| crystal | space group | case | method | remark | result | expt. |
|---|---|---|---|---|---|---|
| orthorhombic CFN | Pmmn | - | DD-r2SCANH | - | computed minimum direct energy gap 10.88 eV | - |
| orthorhombic Cd$_{3}$BeTeS$_{3}$ | Amm2 | on the lattice of BeHg3TeS3 | HSE | - | computed minimum direct energy gap 1.986 eV; median optical transition energy 6.582 eV | - |
| orthorhombic NbBiO$_{4}$ | Cmc2$_{1}$ | +1.5% biaxial strain in the (001) plane | r²SCAN | - | computed minimum direct energy gap 3.043 eV | unstrained NbBiO4 (P-1): band gap 3.36 eV (powder, diffuse reflectance) |
| trigonal SnLi$_{2}$F$_{6}$ | P321 | - | GW (G0W0 from PBEsol) | - | computed minimum direct energy gap 9.666 eV | - |
| trigonal Mg$_{2}$Pb$_{4}$Se$_{5}$Te | P$\bar{3}$m1 | +2.4% biaxial strain in the (11-20) plane | TPSS | - | computed minimum direct energy gap 0.638 eV | - |
| cubic AgSr$_{2}$Sb | Fm$\bar{3}$m | - | r2SCAN+D3(BJ) | - | computed minimum direct energy gap 0.496 eV | - |
| tetragonal Al$_{5}$PSb$_{4}$ | I$\bar{4}$ | at 3 GPa | r2SCANh | - | computed minimum direct energy gap 2.219 eV | - |
| trigonal Sr$_{2}$SH$_{2}$ | P$\bar{3}$m1 | - | HSE | - | computed minimum direct energy gap 4.115 eV; median optical transition energy 7.895 eV | - |
| rhombohedral Al$_{3}$GaP$_{3}$As | R3m | on the lattice of GaAl3P3Sb | HSE | - | computed minimum direct energy gap 2.077 eV; hole effective mass (harmonic mean over directions) 0.277 m0; Hill-averaged shear modulus G$_{H}$ 48.64 GPa; E$_{VRH}$ 116.9 GPa; elastic stiffness coefficient c$_{11}$ 136.8 GPa; elastic stiffness coefficient c$_{12}$ 33.06 GPa | - |
| γ-TeO$_{2}$ | - | - | HSE | - | computed minimum direct energy gap 4.583 eV; median optical transition energy 8.236 eV | TeO2 (alpha-TeO2 (paratellurite), P41212): smallest direct gap 3.79 eV (powder, diffuse reflectance spectroscopy) |
| tetragonal OsO$_{4}$ | I$\bar{4}$2m | - | GLLB-SC | - | computed minimum direct energy gap 5.389 eV | - |
| monoclinic Sr$_{2}$Ge$_{3}$O$_{8}$ | C2/m | - | GW (G0W0 from HSE06) | - | computed minimum direct energy gap 5.971 eV | - |
| Rb2K2AgAuP2 | Pm | +1.5% biaxial strain in the (010) plane | HSE | - | computed minimum direct energy gap 1.744 eV; ΔE vs. the undeformed cell 1.702 meV per atom; avg. in-plane stress (+ = tension) 0.609 GPa | - |
| cubic KF | Fm$\bar{3}$m | - | PBE0 | - | computed minimum direct energy gap 9.092 eV | band gap 10.9 eV |
| RbIn3I4 | Cmmm | - | GW (G0W0 from HSE06) | - | computed minimum direct energy gap 2.967 eV | - |
| monoclinic C$_{4}$H$_{4}$As$_{8}$ | P2$_{1}$/c | - | HSE06+D3(BJ) | doubtful | computed minimum direct energy gap 0.997 eV | - |